Calculated properties

| Formula | Space group | Case | experiment | Method | Work function [eV] |
|---|---|---|---|---|---|
| ZrLa$_3$Sb$_5$ | P6$_3$/mcm | (0001) surface, terminated by a half layer of ZrSb$_2$, with La$_3$Sb$_3$ beneath | - | r2SCAN+rVV10 | 3.68 |
| AgYbSi | P-62m | (10-10) surface, terminated by a half layer of Ag, with Si beneath | - | r2SCAN meta-GGA | 4.09 |
| HfZrMnRh | P4mm | (101) surface, ending in Mn over Hf | - | r2SCAN meta-GGA | 3.95 |
| Zr2CN | P4/mmm | (100) surface, ending in half a plane of ZrC over ZrN | - | r2SCAN meta-GGA | 3.05 |
| V$_8$BaO$_{16}$ | P-1 | (010) surface, terminated by a half layer of O, with Ba beneath | - | r2SCAN meta-GGA | 3.70 |
| CoY$_3$Si$_3$ | C2/m | (001) surface, Y-terminated, with Si beneath | - | r2SCAN meta-GGA | 2.93 |
| Bi$_3$Sr$_5$ | P6$_3$/mcm | (10-10) surface, Sr-terminated, with Sr and Bi beneath | - | r2SCAN+rVV10 | 2.64 |
| Ti3NiAl2O | Fd-3m | (110) surface, ending in Ti2NiAl2O over Al | - | r2SCAN meta-GGA | 3.97 |
| LaAuAl3 | I4mm | (112) surface, ending in Al over LaAl2 | - | r2SCAN meta-GGA | 3.95 |
| C14 Co$_2$Ta | P6$_3$/mmc | (10-11) surface, terminated by a half layer of Ta, with 2 Co beneath | - | r2SCAN meta-GGA | 4.50 |
| Ir3Si7 | Im-3m | (110) surface, ending in IrSi over Si | - | r2SCAN meta-GGA | 4.89 |
| Ag$_2$Y | I4/mmm | (101) surface, terminated by a half layer of Ag, with Y beneath | - | r2SCAN meta-GGA | 3.60 |
| DyFe4Al8 | I4/mmm | (110) surface, ending in 2 Al over 2 Al and 2 Fe | - | r2SCAN meta-GGA | 4.05 |
| hexagonal PbPt | - | (0001) surface, Pb-terminated, with Pt beneath | - | r2SCAN meta-GGA | 3.76 |
| Ru$_3$TaSc$_2$ | Cmmm | (110) surface, terminated by a half layer of Ru, with Sc, Ru and Ta beneath | - | r2SCAN meta-GGA | 3.67 |
| Co2VSn | Fm-3m | (100) surface, ending in VSn over 2 Co | - | r2SCAN meta-GGA | 4.24 |
| Al$_{11}$GaMg$_{17}$ | Cm | (110) surface, terminated by 2 Mg, with GaAl beneath | - | r2SCAN meta-GGA | 3.77 |
| YNi2B2C | I4/mmm | (001) surface, ending in B over 2 Ni | - | r2SCAN meta-GGA | 5.59 |
| delafossite CoPdO2 | R-3m | (10-11) surface, ending in half a plane of Pd over O | CoPdO2 (R-3m): work function = 7.8 eV (single crystal, (0001) face, scanning tunnelling microscopy) | r2SCAN+U | 5.55 |
| Ga$_2$Ni$_6$Y$_3$ | Im-3m | (211) surface, Y-terminated, with Ni (out of 3 Ni) and Ni$_6$Ga$_2$ beneath | - | r2SCAN meta-GGA | 3.37 |
| AgCu$_4$Ho | F-43m | (111) surface, terminated by 3 Cu, with Ag beneath | - | r2SCAN meta-GGA | 4.23 |
| NbCoB2 | Pnma | (100) surface, ending in half a plane of Co over Nb, B, B, B, B, Nb, 2 Co and Nb | - | r2SCAN meta-GGA | 4.36 |
| In$_4$Pt$_3$Sr$_2$ | P-62m | (11-20) surface, Sr$_2$In-terminated, with 2 In beneath | - | r2SCAN meta-GGA | 3.03 |
| PtDyP | P-6m2 | (10-10) surface, Pt-terminated, with Dy beneath | - | r2SCAN meta-GGA | 4.42 |